First-principles data

[LDA] fluorite-type LaH2: density of states within about 0.2 eV of the Fermi energy = 0.312 states/eV per atom, mean Fermi speed = 5.149 10⁵ m/s, modulus of rigidity (Hill average) = 32.76 GPa, E_Hill = 85.02 GPa, elastic stiffness c11 = 94.87 GPa, elastic stiffness c12 = 57.59 GPa
[PBEsol] B1 CdO: modulus of rigidity (Hill average) = 49.12 GPa, E_Hill = 132.5 GPa, elastic stiffness c11 = 217.6 GPa, elastic stiffness c12 = 110.5 GPa, elastic stiffness c44 = 46.40 GPa, Voigt-Reuss-Hill Poisson ratio ν_VRH = 0.349
[PBEsol] ZnSe, uniaxial strain ∥ [001]: -2%: V/N = 22.3 Å³/atom; vs experiment: unstrained ZnSe (F-43m): volume = 22.76 Å³/atom (diffraction)
[PET-OMat-S (machine-learned potential)] hexagonal NaCu2 [P6/mmm]: bulk modulus B = 32 GPa
[PBEsol] tetragonal ordered Ga0.5Al0.5Sb [P-4m2]: lowest ω_opt(Γ) (< 0 if imaginary) = 56.79 cm⁻¹, κl,avg (300 K) = 32.99 W/m-K, lattice contribution to the thermal conductivity normal to the c axis at 300 K = 33.94 W/m-K, lattice thermal conductivity κL along c at 300 K = 31.10 W/m-K, average lattice thermal conductivity of the isotopically pure crystal at 300 K = 33.75 W/m-K
[PBEsol] YNiSb [F-43m], +3% uniaxial strain along [001], other dimensions held: theoretical band gap Eg = 0.22 eV
[r²SCAN] L12 LaPd3 [Pm-3m]: density of states within about 0.2 eV of the Fermi energy = 0.226 states/eV per atom, polarization-averaged intraband plasma energy = 4.620 eV, orientationally averaged ρλ figure of merit = 18.97 10⁻¹⁶ Ω m²
[PBE0@PBE] trigonal YOF: theoretical min. direct gap = 7.591 eV; vs experiment: band gap = 7.2 eV (powder)
[LDA] Li2AuGe [F-43m]: heat of formation = -0.55 eV/atom
[r²SCAN] antifluorite Li2Se: V/N = 17.9 Å³/atom; vs experiment: volume = 18.05 Å³/atom (diffraction)
[PBEsol] trigonal CaCd2P2 [P-3m1]: density ρ = 5.003 g/cm^3, mean nearest-neighbour distance = 2.672 Å, lattice parameter a = 4.252 Å, c lattice constant = 6.928 Å, ⟨d⟩ from the P site to its 7 NNs = 2.778 Å; vs experiment: density = 4.87 g/cm³ (CaAl2Si2 type, X-ray density, X-ray diffraction), a = 4.277, c = 7.031 Å (diffraction)
[PBE+D3(BJ)] β-Sn [I41/amd]: in-plane ρ0 × λ (⊥ c) = 7.918 10⁻¹⁶ Ω m², (ρλ)_c = 8.955 10⁻¹⁶ Ω m²